ScCo₄Sb₂ in No. 136 / MACE-MPA-0 (machine-learned potential) / mean atomic volume 15.2 Å3/atom
Si₈C₇Ge in No. 216, neutral native C interstitial, relative to the pure elements, supercell of 64 atoms / r²SCAN+rVV10 / defect formation energy 4.11 eV
AuPO₄ (gold(III) phosphate) in No. 15, O-site Se (site 2 of 2), doped with 4.17% selenium / DSH / computed widest band gap in the vicinity of the Fermi level 3.602 eV / computed gap between the highest occupied and lowest unoccupied levels 3.602 eV
Hf₇TiRu₂ in No. 1 / PET-MAD-S 1.6 (machine-learned potential) / mean atomic volume 19.6 Å3/atom
TaIrSi in No. 62, Ta-site Ag, 1 in every 8 substituted / HSE / DOS within ~0.4 eV of EF 0.263 states/eV per atom
Mg₂TiRh₄In in No. 123, neutral Rh-site vacancy, supercell of 32 atoms / r²SCAN / DOS within ~0.4 eV of EF 0.287 states/eV per atom
rhombohedral dysprosium oxyfluoride / PET-OMat-S (machine-learned potential) / mean atomic volume 13.4 Å3/atom
Hf4Ni3Au in Pm / r²SCAN+rVV10 / computed E_gap 0.00 eV
NbVO₅ in No. 62, vanadium-site Al, 1 in every 4 substituted / r²SCAN / lattice parameter a 11.96 Å / b-axis lattice constant 5.572 Å / unit cell dimension c 6.977 Å / mean dopant-site bond length (CN = 4) 1.743 Å / relative change in mean atomic volume 0.684 %
Y₆GaBi₂ in No. 189, neutral native Ga interstitial, supercell of 27 atoms / HSE / DOS within ~0.4 eV of EF 0.791 states/eV per atom
SrCo₂Zn₃ in No. 191 / r²SCAN+rVV10 / maximum local spin moment 1.536 μ_B
BiNO₄ in No. 39 / HSE06+D3(BJ) / computed widest band gap in the vicinity of the Fermi level 4.211 eV / computed gap between the highest occupied and lowest unoccupied levels 4.211 eV
Co₃CuAl₂ in No. 99, neutral Cu-site vacancy, supercell of 24 atoms / MS0 / DOS within ~0.4 eV of EF 0.493 states/eV per atom / spin polarization P close to the Fermi level -25.69 % / total spin moment per cell 16.57 μ_B / maximum local spin moment 1.521 μ_B
Sc₅SiSe₄ in No. 87 / r²SCAN / DOS within ~0.4 eV of EF 0.465 states/eV per atom / shear modulus (VRH average) 52.35 GPa / Hill Young's modulus EH 129.8 GPa / single-crystal elastic constant C11 164.8 GPa / single-crystal elastic constant C12 47.33 GPa / single-crystal elastic constant C13 30.06 GPa
CdZn₅Se₆ in No. 21, Zn-site Fe (site 1 of 3), 1 in every 10 substituted / TASK (remark: doubtful) / computed widest band gap in the vicinity of the Fermi level 1.042 eV [experimental value: undoped CdZn5Se6 (alloy, F-43m): band gap = 2.43 eV (295 K, free-exciton photoluminescence)]
D019 WIr₃, Ir-site Ru, 1 in every 18 substituted / HSE / substitution energy E_sub -0.14 eV
RbCO₂(010) in No. 55, 5.6 Å thick film / SevenNet-0+D3(BJ) (machine-learned potential) / E_surf 1.29 J/m²
Ta₆Ru₅Rh(110) in No. 12, 8.1 Å thick film / r²SCAN / vacuum work function 4.22 eV
HfNiSi₂(100) in No. 129, 3.7 Å thick film / PBEsol+DMFT / largest persistent d-electron local moment in the paramagnet 0.037 μ_B / highest instantaneous on-site magnetic moment of the d electrons 0.998 μ_B / quasiparticle mass renormalization 1.052
W₂Pt₃Pd in No. 25 / PET-OMAD-S (machine-learned potential) / ΔEf -0.32 eV atom⁻¹
Mg₃Zr₂Ga₃ in No. 47, Mg-site Cd (site 1 of 3), 1 in every 12 substituted / LDA / DOS within ~0.4 eV of EF 0.352 states/eV per atom
trirutile zinc tantalate, Ta-site Na, 1 in every 8 substituted / r²SCAN / substitution energy E_sub 13.38 eV
GeSi₃(001) in No. 59, 16.4 Å thick hydrogen-passivated film / r²SCAN / conduction band minimum below the vacuum level 3.79 eV
HfZr₃Sb₂As₂ in No. 156, neutral Zr-site vacancy (site 2 of 3), relative to the pure elements, supercell of 32 atoms / PET-MAD-S 1.6 (machine-learned potential) / defect formation energy 2.40 eV